## AlAsO4 [I-4], -3% axial strain along [001] at fixed cross-section
GW (G0W0@PBE) results
calculated min. direct gap: 7.755 eV

## HgCd2Mg2Se5 [P3m1]
HSE06@PBE results
calculated min. direct gap: 0.994 eV

## PbFBr [P4/nmm], lattice fixed to that of PbFCl
r²SCAN results
calculated min. direct gap: 3.001 eV

## Mo2W2SSe7 [P3m1], biaxially strained by -1.5% in the (0001) plane, cell otherwise fixed
PBE0@PBE results
calculated min. direct gap: 2.737 eV

## Si2GeN4 [P2_1/m], +2% uniaxial strain parallel to [100]
HSE06@PBE results
calculated min. direct gap: 5.480 eV

## Al7PAs6 [Imm2]
HSE06@PBE results
calculated min. direct gap: 2.142 eV

## ScGe2SbTe5 [P3m1], -3% biaxial strain in the (0001) plane, other dimensions held
LDA results
remark: doubtful: the gap is so narrow that the bands may be crossed or inverted
calculated min. direct gap: 0.334 eV

## AgP2BiSe6, sheet, -1.5% biaxial strain in its plane
GLLB-SC results
calculated min. direct gap: 2.908 eV

## chalcopyrite CdGeP2 [I-42d], -0.75% uniaxial strain along [100]
HSE06@PBE results
calculated min. direct gap: 1.580 eV
experiment: unstrained CdGeP2 (I-42d): band gap 1.8 eV

## InBN2 [P3m1]
r²SCAN results
calculated min. direct gap: 1.103 eV

## SrNaP [P-62m], biaxially strained by +1% in the (0001) plane, cell otherwise fixed
PBE results
calculated min. direct gap: 1.133 eV

## akimotoite (MgSiO3) [R-3]
HSE06 results
calculated min. direct gap: 8.116 eV
experiment: MgSiO3 (enstatite, Pbca): band gap 8.8 eV (300 K, normal-incidence specular reflectance)

## Na3SbO4 [I-43m]
PBE+D3(BJ) results
calculated min. direct gap: 2.413 eV

## CaYGaO4 [I4mm]
GW (G0W0@PBE) results
calculated min. direct gap: 5.758 eV

## ZnI2 [R-3m], on the lattice of NiI2
vdW-DF2 results
calculated min. direct gap: 1.648 eV
experiment: unstrained ZnI2 (I41/acd): band gap 4.75 eV

## Sn2TiS2Se4 [P3m1]
HSEsol results
remark: doubtful: the step to a band edge, which was taken from another method's bands, may not hold here
calculated min. direct gap: 0.852 eV

## TiZrPb2O6 [R3m], +1% (0001) biaxial strain
r²SCAN results
calculated min. direct gap: 3.134 eV

## Al4GaInN6 [Cm]
HSE06@PBE results
calculated min. direct gap: 3.532 eV

## InPS4 [I-4]
PBE0@PBE results
calculated min. direct gap: 4.361 eV
experiment: band gap 3.44 eV

## NbLiO3 [P4mm]
GW (G0W0@LDA) results
calculated min. direct gap: 4.446 eV
experiment: NbLiO3 (R3c): smallest direct gap 3.9 eV (single crystal, 298 K, direct transition)

## Hf2SnZrSi2O12 [C2]
HSE06@PBE results
calculated min. direct gap: 5.765 eV

## hexagonal WSi2 [P6222]
SCAN results
calculated min. direct gap: 0.965 eV

## matlockite-type LaOCl, +3% (001) biaxial strain
PBE results
calculated min. direct gap: 4.233 eV

## PdPtI4 [Pc]
HSE06 results
calculated min. direct gap: 1.492 eV